{"formula": "FeSn₂ (iron distannide)", "sg": "Fddd, orthorhombic", "measured": "FeSn2 (I4/mcm): ordered moment = 1.7 μB (for Fe, 5 K, magnetic structure in MAGNDATA)", "xc": "r²SCAN", "maximum on-site magnetic moment [μ_B]": 2.66, "volume magnetization μ_0M [T]": 0.46, "magnitude of the spin polarisation of the Fermi-level density of states [%]": 1, "energy of the lowest non-ferromagnetic order relative to the ferromagnetic state [meV per magnetic atom]": 42}
{"formula": "Sr₄V₄O₁₁", "sg": "Pm, monoclinic", "xc": "r²SCAN", "maximum on-site magnetic moment [μ_B]": 1.09, "volume magnetization μ_0M [T]": 0.00, "energy of the lowest non-ferromagnetic order relative to the ferromagnetic state [meV per magnetic atom]": -6}
{"formula": "ScCrTeO₆", "sg": "P-31c, trigonal", "xc": "HSE", "maximum on-site magnetic moment [μ_B]": 2.44, "volume magnetization μ_0M [T]": 0.00, "energy of the lowest non-ferromagnetic order relative to the ferromagnetic state [meV per magnetic atom]": -5}
{"formula": "Zn2Fe3CrO8", "sg": "R-3m", "xc": "r²SCAN+U", "maximum on-site magnetic moment [μ_B]": 4.01, "volume magnetization μ_0M [T]": 0.94, "energy of the lowest non-ferromagnetic order relative to the ferromagnetic state [meV per magnetic atom]": -28}
{"formula": "CaLaFeSbO₆", "sg": "P1, triclinic", "xc": "r²SCAN+U", "maximum on-site magnetic moment [μ_B]": 3.43, "volume magnetization μ_0M [T]": 0.00, "energy of the lowest non-ferromagnetic order relative to the ferromagnetic state [meV per magnetic atom]": -9}
{"formula": "Fe₄Ni₁₅Sn", "sg": "P4/m, tetragonal", "xc": "r²SCAN", "maximum on-site magnetic moment [μ_B]": 3.20, "volume magnetization μ_0M [T]": 1.16, "magnitude of the spin polarisation of the Fermi-level density of states [%]": 51, "energy of the lowest non-ferromagnetic order relative to the ferromagnetic state [meV per magnetic atom]": 52}
{"formula": "Nb₄FeSi", "sg": "P4/mcc, tetragonal", "xc": "r²SCAN", "maximum on-site magnetic moment [μ_B]": 1.86, "volume magnetization μ_0M [T]": 0.00, "magnitude of the spin polarisation of the Fermi-level density of states [%]": 0.00, "energy of the lowest non-ferromagnetic order relative to the ferromagnetic state [meV per magnetic atom]": -19}
{"formula": "IrOsSb₄C₆O₆F₂₆", "sg": "P1, triclinic", "xc": "r²SCAN+rVV10", "remark": "the magnetic order is undecided", "maximum on-site magnetic moment [μ_B]": 0.40, "volume magnetization μ_0M [T]": 0.02, "energy of the lowest non-ferromagnetic order relative to the ferromagnetic state [meV per magnetic atom]": 0.0}